DFT results

| Crystal | Symmetry | System | Method | Remark | Result | expt. |
|---|---|---|---|---|---|---|
| tin(II) telluride (SnTe) | - | two-dimensional structure, +1.5% uniaxial strain in its plane, at right angles to a shortest lattice vector | PBEsol | doubtful: the k-points may have missed a band edge, or a crossing of bands | ionization potential (IP) 4.01 eV | - |
| AgAlCoIr | #216 | - | PET-OMat-S (machine-learned potential) | - | formation energy 0.00 eV per atom | - |
| alpha-tungsten(VI) oxide | #129 | +0.75% uniaxial strain along [001] | PBEsol | doubtful | harmonic mean of the directional hole effective masses 1.641 m₀ | - |
| HfPtSi | F-43m | - | rev-vdW-DF2 | - | single-crystal elastic constant C44 81.09 GPa; isotropic Poisson ratio (VRH) 0.326; polycrystalline longitudinal elastic wave velocity vl 4.640 km s⁻¹; isotropic aggregate VS 2.357 km s⁻¹; ΘD (elastic) 296.4 K | - |
| AlAsBSb | #160 | - | PBE+D3(BJ) | - | harmonic mean of the directional hole effective masses 0.220 m₀; modulus of rigidity (Hill average) 55.81 GPa; polycrystalline Young's modulus (Hill) 135.7 GPa; single-crystal elastic constant C11 160.8 GPa; single-crystal elastic constant C12 37.23 GPa | - |
| B-tantala | - | - | SCAN | doubtful: it includes the strain energy of another functional's geometry | formation energy -3.10 eV per atom | Ta2O5 (phase not stated): formation enthalpy = -489 kcal/mol (298 K) |
| O8SiSnZn4 | #216 | - | rigid-ion Morse (force field) | - | bulk modulus K 154 GPa | - |
| CuS | P42/mmc | - | SCAN | - | electronic density of states near the Fermi level (within about 0.2 eV) 0.380 states/eV per atom; average Fermi velocity 6.391 10⁵ m/s | - |
| CrO4W | #65 | - | PBE+U | - | net magnetic moment μ 0.67 μB/atom | - |
| Au2P3 | #12 | -1.6% uniaxial strain along [010] | PET-MAD-S 1.6 (machine-learned potential) | - | elastic strain energy 1.228 meV per atom; uniaxial stress σ (positive in tension) -1.325 GPa | - |
| Fe2HfMgPt2 | #44 | - | MACE-MPA-0 (machine-learned potential) | without LO-TO splitting | ω_max(Γ) 298 cm⁻¹ | - |
| Mg3Cd3S5Se | P3m1 | - | PBE+D3(BJ) | - | harmonic mean of the directional hole effective masses 0.567 m₀ | - |
| CdO5Zn4 | #8 | - | vdW-DF | - | calculated minimum direct band gap 0.727 eV | - |
| CuInSe2 | P-4m2 | +2% biaxial strain in the (001) plane | PBEsol | without LO-TO splitting | ω_max(Γ) 199 cm⁻¹ | unstrained CuInSe2 (I-42d): highest zone-centre phonon = 212 cm⁻¹ (unpolarised far-infrared reflectivity) |
| delta-AuSn | P63/mmc | - | PBE | - | density of states at the Fermi level 0.329 states/eV per atom; average Fermi velocity 11.65 10⁵ m/s | - |
| Al3B5N4P4 | Cm | -4.5% uniaxial strain along [100] | LAK | - | electronic density of states near the Fermi level (within about 0.4 eV) 0.121 states/eV per atom | - |
| tungsten disulphide (WS2) | #194 | +1.2% biaxial strain in the (0001) plane | LDA | without LO-TO splitting | ω_max(Γ) 439 cm⁻¹ | WS2 (P63/mmc): highest zone-centre phonon = 438 cm⁻¹ (at 300 K, by infrared reflectance, on a pressed pellet) |
| fcc palladium | - | - | EAM (force field) | - | cell volume per atom 14.7 Å3/atom | volume = 14.71 Å³/atom (diffraction) |
| AlBNP | P-6m2 | - | rev-vdW-DF2 | - | calculated minimum direct band gap 0.614 eV | - |
| Pt3Sc | #221 | on the lattice of ScGa3 | PBE | - | wavenumber of the lowest-lying optical phonon at the Brillouin zone centre (negative if imaginary) 91.20 cm⁻¹ | - |
| GeMg2N4Sn | #7 | -2% uniaxial strain along [001] | PET-MAD-S 1.6 (machine-learned potential) | - | cell volume per atom 12.7 Å3/atom | - |
| Bi2CoPd5 | #51 | - | PBE | - | net magnetic moment μ 0.24 μB/atom | - |
| Be8MnZn4 | #139 | - | PBE | - | cell length a 7.804 Å; lattice parameter c 4.509 Å | - |
| AlIn2N7Sc4 | #160 | +1.5% uniaxial strain along [0001], other dimensions held | PET-OMat-S (machine-learned potential) | - | elastic strain energy 3.005 meV per atom; uniaxial stress σ (positive in tension) 5.553 GPa | - |